DFT results

Formula & Symmetry & Case & Functional & Remark & Calculated band gap E_g [eV] & lab value \\
\hline
InS & Pnnm & +1.5% uniaxial strain along [001] & r²SCAN50 & - & 4.75 & unstrained InS (Pnnm): band gap = 1.9 eV (single crystal, 300 K, optical measurements) \\
tetragonal Ag3 Cu1 Te8 Tl4 & P-4, #81 & - & revTPSS & - & 0.00 & - \\
cubic Fe1 In1 Nb1 Ru1 & F-43m, #216 & -1.5% biaxial strain parallel to (001) & HSE06 & - & 0.83 & - \\
Ta3Co7NiAl & P3m1 & - & HSE06 & - & 0.00 & - \\
monoclinic Cd3 Hg3 S1 Se5 & Cm, #8 & - & B3LYP & - & 0.78 & - \\
Na2Ba2UO2S4 & P-1 & +3% biaxial strain in the (001) plane & r²SCAN & - & 1.49 & - \\
hexagonal Al1 Cu1 Mg3 Pt1 Y3 & P-6, #174 & - & HSE06 & - & 0.00 & - \\
tetragonal Hg2 P4 Si1 Sn1 & I-4, #82 & - & PBE0 & - & 1.82 & - \\
cubic Cs6 F2 O8 S1 Te1 & F-43m, #216 & +3% biaxial strain parallel to (111) & HSE06 & - & 4.07 & - \\
tetragonal Cd1 Hg1 Se1 Te1 & P-4m2, #115 & - & r²SCAN & doubtful: the gap is so narrow that the bands may be crossed or inverted & 0.11 & - \\
β-As2Te3 & R-3m, #166 & (0001) biaxial strain, ε_∥ = +2.25%, ε_⊥ = 0 & HSE06+D3 & - & 0.39 & unstrained As2Te3 (monoclinic, C2/m): band gap = 1.0 eV (0 K) \\
rhombohedral Cd4 Mg3 S2 Se5 & R3m, #160 & - & GGA-PBEsol & - & 0.00 & - \\
SrCu6F8 & R-3 & +2.25% biaxial strain in the (0001) plane & HSE06 & - & 1.89 & - \\
Sr2FeIr4Ge3 & P-4m2 & -1.5% uniaxial strain along [110] & OFR2 & - & 0.00 & - \\
tetragonal ordered InP0.4As0.6 & I-4m2, #119 & +0.8% biaxial strain parallel to (110) & r²SCAN & - & 0.33 & InP0.4As0.6 (alloy, F-43m): band gap = 0.79 eV (film, 77 K, photoluminescence) \\
trigonal Cu3 Ta2 Ti2 & P3m1, #156 & - & HISS & - & 0.00 & - \\
monoclinic C1 Si7 & Pm, #6 & +3% biaxial strain parallel to (100) & GFN1-xTB (tight binding) & - & 0.00 & - \\
orthorhombic C4 O4 Os1 & Ibam, #72 & - & HSE06 & - & 3.23 & - \\
rhombohedral Co4 Ni1 Pt2 Ru1 & R-3m, #166 & - & PBEsol+DMFT & - & 0.00 & - \\
Ge3SiC4 & P-6m2 & +2% uniaxial strain along [11-20], other dimensions held & HLE16 & - & 2.07 & - \\
Mg3ZnAl2P2N8 & P1 & - & r²SCANh & - & 4.50 & - \\
H4CuO2Cl2 & Pmna & at 7.5 GPa & GW (G0W0 from r²SCAN) & - & 3.35 & - \\
hexagonal As1 K1 Sn1 & P63mc, #186 & +2% biaxial strain parallel to (10-10) & HSE06@PBE & - & 0.64 & unstrained As1 K1 Sn1 (P63mc): optical gap = 0.65 eV (from a Tauc plot for an indirect gap, at an unstated temperature, by diffuse reflectance) \\
In2Al2NAs3 & Amm2 & +2.25% shear strain between [100] and [001] & HSE06 & - & 0.00 & - \\
SrNi2P2 & I4/mmm & -1.2% biaxial strain in the (110) plane & WC & - & 0.00 & unstrained SrNi2P2 (phase not stated): band gap = 0 eV (a metal, no gap) \\
hexagonal F4 O2 Os1 & P61, #169 & +1% biaxial strain parallel to (0001) & HSE06+D3(BJ) & - & 3.86 & - \\
orthorhombic Au1 Sn2 Sr1 & Cmcm, #63 & uniaxial strain ε = -1% along [100] & vdW-DF-cx & - & 0.00 & - \\
rhombohedral Nb3 Se8 Zr1 & R-3m, #166 & -1.2% biaxial strain parallel to (0001) & r²SCAN+rVV10 & - & 0.00 & - \\
tetragonal Ni2 P2 U1 & I4/mmm, #139 & uniaxial [110] strain of +2.25%, laterally clamped & HSE06 & - & 0.00 & - \\
orthorhombic Ge1 In2 La6 Sn1 & F222, #22 & - & r²SCAN & - & 0.00 & - \\
tetragonal Nb1 Ta8 & I4/mmm, #139 & fixed NbW8 cell & r²SCAN & - & 0.00 & - \\
zinc-blende Si0.5Ge0.5 & - & uniaxial strain ε = -1.2% along [001] & GFN1-xTB (tight binding) & - & 0.24 & Si0.5Ge0.5 (alloy, amorphous): optical gap = 1.45 eV (film, hydrogenated a-Si,Ge:H, about 50 at.% Ge, glow discharge, Tauc plot) \\